First-principles data

With DFT-PBEsol, we obtain for α-cristobalite silicon(IV) oxide (remark: without LO-TO splitting) a top optical phonon of 1184 cm-1. As measured, SiO2 (P41212) has a highest zone-centre phonon of 1196 cm⁻¹ (powder, infrared spectroscopy).
Calculations on C [Fd-3m] with DFT-PBEsol (remark: without LO-TO splitting) yield a top optical phonon of 1309 cm-1. In experiments on C (Fd-3m), the highest zone-centre phonon is 1332 cm⁻¹ (diamond, single crystal, T2g, Raman).
Calculations on MoZrTiN3 [I4mm] with SevenNet-0 (machine-learned potential) (remark: without LO-TO splitting) yield a top optical phonon of 532 cm-1.
Calculations on spinel cadmium aluminum sulfide with DFT-PBEsol (remark: without LO-TO splitting) yield a top optical phonon of 432 cm-1. Experimentally, CdAl2S4 (I-4) has a highest zone-centre phonon of 449 cm⁻¹ (single crystal, Raman scattering).
With GFN1-xTB (tight binding), we obtain for wurtzite carborundum (-0.75% biaxial strain in the (10-10) plane) (remark: without LO-TO splitting) a top optical phonon of 730 cm-1. As measured, unstrained SiC (3-layer polytype, F-43m) has a highest zone-centre phonon of 795 cm⁻¹ (Raman).
With PET-OMAD-S (machine-learned potential), we obtain for InB3N4 [P-43m] (remark: without LO-TO splitting) a top optical phonon of 994 cm-1.
Calculations on Ta₂WRu [P4/mmm] with DFT-r2SCAN (remark: without LO-TO splitting) yield a top optical phonon of 214 cm-1.
Calculations on Al2PSb [P3m1] (at 0.5 GPa) with DFT-PBEsol (remark: without LO-TO splitting) yield a top optical phonon of 415 cm-1.
Calculations on fluorite-type cobalt disilicide with DFT-PBE (remark: without LO-TO splitting) yield a top optical phonon of 330 cm-1.
With MACE-MPA-0 (machine-learned potential), we obtain for YAlNAs [P3m1] (remark: without LO-TO splitting) a top optical phonon of 587 cm-1.
Calculations on CdIn₂ [Fm3̄m] with DFT-PBEsol (remark: without LO-TO splitting) yield a top optical phonon of 120 cm-1.
With DFT-PBEsol, we obtain for rocksalt caesium bromide [Fm3̄m] (remark: without LO-TO splitting) a top optical phonon of 72 cm-1. When CsBr (Pm-3m) is measured, the highest zone-centre phonon is 76.39 cm⁻¹ (measured phonon dispersion).
With DFT-PBEsol, we obtain for lithium aluminum ditelluride [I4̄2d] (remark: without LO-TO splitting) a top optical phonon of 336 cm-1.
With DFT-PBEsol, we obtain for anti-NiAs-type niobium(III) nitride (+2% biaxial strain in the (0001) plane, other dimensions held) (remark: without LO-TO splitting) a top optical phonon of 628 cm-1.
With PET-OMAD-S (machine-learned potential), we obtain for RuAl2 [Fddd] (remark: without LO-TO splitting) a top optical phonon of 458 cm-1.
With DFT-r2SCAN, we obtain for IrCuAl [P3m1] (remark: without LO-TO splitting) a top optical phonon of 373 cm-1.
With DFT-PBEsol, we obtain for MgZn2S2Se [I-4m2] (remark: without LO-TO splitting) a top optical phonon of 363 cm-1.
With optB88-vdW, we obtain for WC-type hafnium monosulfide (remark: without LO-TO splitting) a top optical phonon of 306 cm-1.
With DFT-PBEsol, we obtain for D022 niobium trialuminide [I4/mmm] (-2% uniaxial strain along [110]) (remark: without LO-TO splitting) a top optical phonon of 393 cm-1.
With DFT-PBEsol, we obtain for Hf2TiC3 [P-3m1] (remark: without LO-TO splitting) a top optical phonon of 681 cm-1.
With DFT-PBEsol, we obtain for Na3As-type trisodium phosphide (+1% biaxial strain in the (0001) plane) (remark: without LO-TO splitting) a top optical phonon of 228 cm-1.
With DFT-PBE, we obtain for gray tin (elemental tin) (+3% biaxial strain in the (001) plane, other dimensions held) (remark: without LO-TO splitting) a top optical phonon of 161 cm-1. In experiments on Sn (diamond cubic (alpha-Sn), Fd-3m), the highest zone-centre phonon is 198 cm⁻¹ (film, 300 K, Raman spectroscopy).
Calculations on NaCl-type calcium monoselenide (at 4 GPa) with DFT (LDA) (remark: without LO-TO splitting) yield a top optical phonon of 217 cm-1. In the lab, CaSe (Fm-3m) at ambient pressure shows a highest zone-centre phonon of 168 cm⁻¹ (single crystal, infrared reflection).
Calculations on BaMg₂Sb₂ [P3̄m1] (-1.6% biaxial strain in the (0001) plane) with DFT-PBEsol (remark: without LO-TO splitting) yield a top optical phonon of 239 cm-1.
With PET-OMAD-S (machine-learned potential), we obtain for B2 YZn [Pm3̄m] (remark: without LO-TO splitting) a top optical phonon of 148 cm-1.
Calculations on half-Heusler TiNiGe with DFT-PBE (remark: without LO-TO splitting) yield a top optical phonon of 275 cm-1.
Calculations on AlBP₂ [R3m] (+1.6% uniaxial strain along [0001]) with PET-MAD-S 1.6 (machine-learned potential) (remark: without LO-TO splitting) yield a top optical phonon of 691 cm-1.
Calculations on CdPd [P6̄m2] with DFT-PBE (remark: without LO-TO splitting) yield a top optical phonon of 188 cm-1.
Calculations on TiPtSi [F-43m] with DFT-PBEsol (remark: without LO-TO splitting) yield a top optical phonon of 295 cm-1.
Calculations on hexagonal close-packed zirconium (at 4 GPa) with PET-OMAD-S (machine-learned potential) (remark: without LO-TO splitting) yield a top optical phonon of 178 cm-1.
With DFT-PBEsol, we obtain for AlIn₂P₂As [I4̄m2] (remark: without LO-TO splitting) a top optical phonon of 395 cm-1.
With PET-OMat-S (machine-learned potential), we obtain for Au₂AgSn [P6̄m2] (remark: without LO-TO splitting) a top optical phonon of 154 cm-1.